formula; space group; system; method; result; experiment
PtCu2Al; Cmmm; on the lattice of NiCu2Al; DFT-PBE; "nearest-neighbor distance averaged over all atoms 2.541 Å; average distance from the Pt site to its 12 nearest neighbors 2.592 Å"; -
InPO4; Pnma, #62; +1.2% uniaxial strain along [010]; PET-OMAD-S (machine-learned potential); "E_strain 0.727 meV per atom; uniaxial stress (+ tensile, − compressive) 1.520 GPa"; -
Ge2C; P3m1, #156; at 6 GPa; DFT-PBEsol; "a-axis lattice constant 3.175 Å; unit-cell parameter c 19.51 Å; ρ 6.135 g/cc; shortest Ge nearest-neighbour distance 1.950 Å; dilatation ΔV/V -4.925 %"; -
NiZrF6; Fm-3m, #225; -; DFT-PBE; softest optical mode frequency at q = 0 (negative if unstable) -28.67 cm⁻¹; -
ZnSnN2; R-3m; -; HSE06@PBE; calculated VBM–CBM gap 1.8 eV; -
Lu3ZrSe4; Pm-3m, #221; -; DFT-PBE; ΔEf -1.4 eV atom⁻¹; -
TiVSi4; F222, #22; +2% biaxial strain in the (100) plane; DFT (LDA); density of states N(E) averaged over approximately EF ± 0.2 eV 0.373 states/eV per atom; -
LaCo2BiO6; R32, #155; on the lattice of LaTi2BiO6; DFT-PBEsol; "density of states N(E) averaged over approximately EF ± 0.2 eV 0.887 states/eV per atom; near-EF spin polarization -66.45 %; largest single-site spin moment (m_max) 1.350 Bohr magnetons"; -
wurtzite BeO; P63mc; -0.5% biaxial strain in the (0001) plane; DFT-PBE; "E_strain 0.980 meV per atom; ⟨σ∥⟩ (tension positive) -4.824 GPa"; -
body-centered cubic Nb; -; -; rSCAN; atomic volume 18 Å^3/atom; volume = 18.07 Å³/atom (diffraction)
PbCdTe2; R-3m, #166; -; DFT-PBEsol; atomic volume 30 Å^3/atom; -
InGa5As6; P3m1; -; DFT-PBEsol; softest optical mode frequency at q = 0 (negative if unstable) 33.25 cm⁻¹; -
Sr3CaSe4; Cmmm, #65; -2.4% biaxial strain in the (001) plane; GW (G0W0 from PBEsol); calculated VBM–CBM gap 3.4 eV; -
AlTiNbO6; P42nm; +2% uniaxial strain along [110]; DFT-PBEsol; mean transverse strain ε_trans -0.251 %; -
CdSnAs2; P3m1; at 2 GPa; PBE+D3; atomic volume 28 Å^3/atom; -
Mn3CuZn4; Cmmm, #65; -; DFT-PBEsol; atomic volume 13 Å^3/atom; -